{"formula": "Bi3Pd12Zr", "sg": "P4/mmm, No. 123", "case": "neutral missing Pd atom (site 3 of 5), 32 atoms per supercell, pure elements as reference", "xc": "DFT-r2SCAN", "formation energy [eV]": 0.82}
{"formula": "KClF2", "sg": "R-3m, No. 166", "case": "Br on the Cl site, on 1 of 8 sublattice sites", "xc": "DFT-HSE06", "remark": "doubtful: it includes the strain energy of another functional's geometry", "substitution energy [eV]": -0.46}
{"formula": "B4PAs2Sb", "sg": "Cm, No. 8", "case": "(010) slab, slab thickness = 6.8 Å", "xc": "DFT-PBEsol", "ionization potential [eV]": 5.27}
{"formula": "HfPdTe4", "sg": "P-3m1", "case": "P substituting for Te (next to 3 Pd), 1 in 16", "xc": "MACE-MPA-0 (machine-learned potential)", "remark": "doubtful: it includes the strain energy of another functional's geometry", "substitution energy [eV]": 0.78}
{"formula": "Zn2MgSSe2", "sg": "P3m1, No. 156", "case": "(11-20) slab, slab thickness = 6.0 Å", "xc": "DFT-HSE06", "mean distance to the nearest neighbour [Å]": 2.377, "distance between the film's outermost nuclei [Å]": 4.497, "shortest distance between two atoms [Å]": 2.277}
{"formula": "IrV2Ti", "sg": "Ama2, No. 40", "xc": "DFT-HSE06", "density of states within about 0.2 eV of the Fermi level [states/eV per atom]": 0.555}
{"formula": "BiZrHfSb", "sg": "P-3m1, No. 164", "case": "(11-20) slab, slab thickness = 8.2 Å", "xc": "DFT-PBEsol", "density of states within about 0.2 eV of the Fermi level [states/eV per atom]": 0.746}
{"formula": "ordered In0.5Ga0.25Al0.25N", "sg": "P-42m, No. 111", "case": "neutral missing Ga atom, 32-atom supercell", "xc": "DFT-r2SCAN", "calculated widest gap near the Fermi level [eV]": 0.300, "calculated gap between filled and empty levels [eV]": 0.287}
{"formula": "molybdenum diphosphide", "sg": "Cmc21, No. 36", "case": "In on the Mo site, on 1 of 12 sublattice sites", "xc": "r2SCAN+rVV10", "density of states within about 0.4 eV of the Fermi level [states/eV per atom]": 0.225}
{"formula": "AlAuTi", "sg": "F-43m, No. 216", "xc": "HISS", "volume [Å³/atom]": 18.3}
{"formula": "La2BaSe3", "sg": "P-3m1, No. 164", "case": "(10-10) slab, slab thickness = 15.0 Å", "xc": "HSE12", "work function [eV]": 3.36}
{"formula": "ScYCSe", "sg": "P63mc, No. 186", "xc": "MS1", "density of states within about 0.4 eV of the Fermi level [states/eV per atom]": 0.052}
{"formula": "Sn2InAg", "sg": "P4/mmm, No. 123", "case": "(110) slab, slab thickness = 4.7 Å", "xc": "optB88-vdW", "density of states within about 0.2 eV of the Fermi level [states/eV per atom]": 0.602}
{"formula": "BiPd9Ca2", "sg": "P4/mmm, No. 123", "case": "Zn on the Pd site (site 1 of 4), on 1 of 18 sublattice sites", "xc": "MS-B86bl", "density of states within about 0.4 eV of the Fermi level [states/eV per atom]": 0.616}
{"formula": "W5Ta4Ti", "sg": "P4/mmm, No. 123", "xc": "vdW-DF-cx", "density of states within about 0.2 eV of the Fermi level [states/eV per atom]": 0.903}
{"formula": "ScY3La12", "sg": "P4/mmm, No. 123", "case": "neutral Y-on-La antisite defect (site 5 of 5), 32 atoms per supercell, pure elements as reference", "xc": "DFT (LDA)", "remark": "doubtful: it includes the strain energy of another functional's geometry", "formation energy [eV]": 0.15}
{"formula": "MnAs2F12", "sg": "P-1, No. 2", "xc": "r2SCAN+rVV10", "volume [Å³/atom]": 12.2}
{"formula": "Ge2Si13C", "sg": "Cm, No. 8", "case": "neutral missing Si atom (site 2 of 13), 32-atom supercell", "xc": "DFT-PBEsol", "density of states within about 0.4 eV of the Fermi level [states/eV per atom]": 0.162}
{"formula": "ScHfAg4", "sg": "P4/mmm", "case": "(110) surface, 9.9 Å film", "xc": "DFT (LDA)", "remark": "doubtful: it includes the strain energy of another functional's geometry", "surface energy [J/m2]": 1.67}
{"formula": "AlZnY2", "sg": "Amm2, No. 38", "case": "neutral Zn-on-Al antisite defect, 24 atoms per supercell, pure elements as reference", "xc": "DFT (LDA)", "remark": "doubtful: it includes the strain energy of another functional's geometry", "formation energy [eV]": 0.31}
{"formula": "AgPdPt2Mg4", "sg": "R-3m, No. 166", "case": "(11-20) slab, slab thickness = 4.5 Å", "xc": "PET-OMat-S (machine-learned potential)", "surface energy [J/m2]": 0.98}
{"formula": "GaCu2AuTe4", "sg": "Amm2, No. 38", "xc": "DFT-r2SCAN", "volume [Å³/atom]": 27.3}
{"formula": "Fe2CoNi3", "sg": "Cmmm", "xc": "DFT-PBEsol", "calculated band gap [eV]": 0.00}
{"formula": "Al5Pd4Mn", "sg": "P4/mmm, No. 123", "case": "(101) slab, slab thickness = 11.8 Å", "xc": "DFT-r2SCAN", "remark": "doubtful", "work function [eV]": 4.35}
{"formula": "Pt12TaY3", "sg": "P4/mmm, No. 123", "case": "neutral missing Y atom (site 1 of 2), 32-atom supercell", "xc": "DFT-PBEsol", "density of states within about 0.4 eV of the Fermi level [states/eV per atom]": 0.597}
{"formula": "LiAg2PSe4", "sg": "I-42m", "xc": "DFT-PBEsol", "formation energy [eV/atom]": -0.29}
{"formula": "Al2Rh6B", "sg": "Fm-3m, No. 225", "case": "(111) slab, slab thickness = 13.5 Å", "xc": "optB88-vdW", "work function [eV]": 5.21}
{"formula": "Al5Ga2Sb7", "sg": "R3m, No. 160", "case": "Pb on the Al site (site 3 of 5), 6.67% Pb substitution", "xc": "DFT-HSE06", "calculated widest gap near the Fermi level [eV]": 0.383, "calculated gap between filled and empty levels [eV]": 0.000, "largest spin moment on one atom [μB]": 0.123}
{"formula": "perovskite lanthanum vanadite", "sg": "Pnma, No. 62", "measured": "a = 5.558, b = 7.834, c = 5.549 Å (diffraction, on the paper's own axes)", "xc": "DFT-PBEsol", "remark": "not the ground state", "lattice constant a [Å]": 5.496, "lattice constant b [Å]": 7.771, "lattice constant c [Å]": 5.489, "density [g/cm³]": 6.739, "mean distance to the nearest neighbour [Å]": 2.063, "shortest distance between two atoms [Å]": 1.979}
{"formula": "Ir3B2", "sg": "Fdd2, No. 43", "case": "neutral Ir-on-B antisite defect, 30-atom supercell", "xc": "MS0", "density of states within about 0.4 eV of the Fermi level [states/eV per atom]": 0.556}
{"formula": "HgZn4S4Se", "sg": "Imm2", "xc": "PBEsol+D3(BJ)", "electron effective mass [m_e]": 0.13}
{"formula": "Ti5Se4", "sg": "I4/m, No. 87", "case": "Cr on the Ti site (7-fold site), on 1 of 15 sublattice sites", "xc": "DFT-PBEsol", "density of states within about 0.4 eV of the Fermi level [states/eV per atom]": 0.685}